First-principles data

| Crystal | Symmetry | System | Functional | Remark | CBM depth below vacuum [eV] | expt. |
|---|---|---|---|---|---|---|
| (100)-oriented ordered Mg₀.₄Zn₀.₆S surface | I4̄m2 | 3.9 Å thick | LDA | - | 3.1 | - |
| (112̄0)-oriented Mg₂PbF₆ surface | P3̄1m | 10.6 Å thick | HSE | - | 2.0 | - |
| (010)-oriented RbTlCdSe₂ surface | C2/m | 4.4 Å thick | PBEsol+D3(BJ) | - | 1.7 | - |
| (010)-oriented K₄ThO₄ surface | C2/m | 3.7 Å thick | HSE | - | 1.1 | - |
| CaPb₂Te₃ | - | thin film exposing the (010) face, ≈10-Å-thick layer | WC | - | 3.5 | - |
| (112̄0)-oriented BaHfAs₂ surface | R3̄m | 8.0 Å thick | HISS+SOC | - | 2.8 | - |
| Mo₃S₂Se₄ | - | atomically thin sheet | r²SCAN+rVV10 | doubtful | 3.9 | - |
| (100)-oriented GeSe surface | Imm2 | 11.3 Å thick | GGA-PBEsol | - | 4.4 | GeSe (Pnma): electron affinity 4.27 eV (ionisation energy less the band gap) |
| (100)-oriented HfZrN₂O surface | I4mm | 6.0 Å thick | TM | - | 2.2 | - |
| (010)-oriented CdHg₂S₃ surface | Cc | 12.4 Å thick | r²SCAN | - | 4.9 | - |
| UPAs | P4/nmm | (100) surface, 3.8 Å film | HSE | doubtful: a missing or small moment may come from starting with too little spin, or none | 4.8 | - |
| SrS₂O₆ | R3 | atomically thin sheet, 2-layer slab | r²SCAN+D3(BJ) | - | 2.1 | - |